First-principles data

crystal, space group, system, theory, remark, result, experiment
fct FePt, -, -, vdW-DF2, -, spin magnetic moment of Fe 3.01 Bohr magnetons; spin magnetic moment of Pt 0.40 Bohr magnetons, "ordered moment 2.8 μB (for Fe, by neutron diffraction, on a bulk sample)"
chalcopyrite CuFeS2, -, -, r²SCANh, -, spin magnetic moment of Fe 3.59 Bohr magnetons, "ordered moment 3.23 μB (chalcopyrite, tetragonal, for Fe, 300 K, powder neutron diffraction)"
orthorhombic TbFeO3, No. 62, -, PBE+D3, 4f moments left out, spin magnetic moment of Fe 3.51 Bohr magnetons, "ordered moment 4.8 μB (orthorhombic perovskite, for Fe, neutron diffraction)"
hexagonal BaFe12O19, No. 194, -, B3LYP, -, spin magnetic moment of Fe 3.94 Bohr magnetons; spin magnetic moment of O 0.42 Bohr magnetons, "ordered moment 4.27 μB (single crystal, for Fe, 4 K, single-crystal neutron diffraction)"
K2FeGe3Se8, P21, -, MS2, -, spin magnetic moment of Fe 3.25 Bohr magnetons, -
cubic Fe3Al2Si3O12, No. 230, -, rVV10, -, spin magnetic moment of Fe 3.43 Bohr magnetons, -
hexagonal Fe2BP3O12, No. 176, -, r2SCAN meta-GGA, -, spin magnetic moment of Fe 3.91 Bohr magnetons, -
β-FeSe, No. 129, -, vdW-DF2, -, spin magnetic moment of Fe 2.41 Bohr magnetons, -
kagome Fe3Sn2, -, -, BLYP, -, spin magnetic moment of Fe 2.19 Bohr magnetons, "ordered moment 2.02 μB (rhombohedral, for Fe, 4.2 K)"
orthorhombic Fe4O5, No. 63, -, DFT (PBE), -, spin magnetic moment of Fe 3.41 Bohr magnetons; spin magnetic moment of O 0.15 Bohr magnetons, -
β-FeSO4, -, -, HSE06+D3, D3 may have made this false, spin magnetic moment of Fe 3.44 Bohr magnetons, "FeSO4 (CrVO4 type, Cmcm): ordered moment 4.1 μB (for Fe)"
β-NaFeO2, -, -, B3LYP, -, spin magnetic moment of Fe 3.67 Bohr magnetons, "ordered moment 4.2 μB (β, for Fe, 290 K)"
cubic Fe2MnSi, No. 225, -, DFT (PBE), -, spin magnetic moment of Fe 0.58 Bohr magnetons; spin magnetic moment of Mn 2.45 Bohr magnetons, "ordered moment 2.3 μB (L2_1 full Heusler, for Mn, neutron diffraction)"
Fe2(SeO3)3, P63/m, -, rev-vdW-DF2, -, spin magnetic moment of Fe 3.62 Bohr magnetons, -
double perovskite Cs2NaFeCl6, -, -, r²SCAN0, -, spin magnetic moment of Fe 4.21 Bohr magnetons, "ordered moment 3.4 μB (for Fe, 1.5 K, neutron powder diffraction)"
Fe2TiO4, Imma, -, revPBE+D3, D3 may have made this false, spin magnetic moment of Fe 3.19 Bohr magnetons, "Fe2TiO4 (phase not stated): ordered moment 4.2 μB (for Fe, 4.2 K)"
ilmenite FeTiO3, -, r2SCAN+U relaxed structure, PBEsol with its own U and V, -, spin magnetic moment of Fe 3.41 Bohr magnetons, "ordered moment 4 μB (ilmenite, for Fe)"
tetragonal Fe2Ge3, No. 116, -, optB86b-vdW, -, spin magnetic moment of Fe 0.00 Bohr magnetons, -
pyrite FeS2, -, -, PBE+D3, -, spin magnetic moment of Fe 0.00 Bohr magnetons, -
orthorhombic YFeO3, Pnma, -, vdW-DF2, -, spin magnetic moment of Fe 3.54 Bohr magnetons, -
spinel FeCr2S4, No. 227, -, PBE+U, -, spin magnetic moment of Fe 3.41 Bohr magnetons; spin magnetic moment of Cr 2.99 Bohr magnetons, "ordered moment 3.69 μB (for Fe, 4 K, neutron powder diffraction), ordered moment 2.9 μB (for Cr, at 4.2 K, by neutron diffraction, on a powder)"
trigonal FeI2, No. 164, -, r2SCAN meta-GGA, -, spin magnetic moment of Fe 3.54 Bohr magnetons, ordered moment 3.7 μB (for Fe)
hexagonal Fe2P, -, -, optB86b-vdW, -, spin magnetic moment of Fe 2.15 Bohr magnetons, "ordered moment 2.2 μB (for Fe, the largest, at the site with five P neighbours, by neutron diffraction)"
θ-Fe3C, -, -, r²SCAN+D3, -, spin magnetic moment of Fe 2.43 Bohr magnetons, -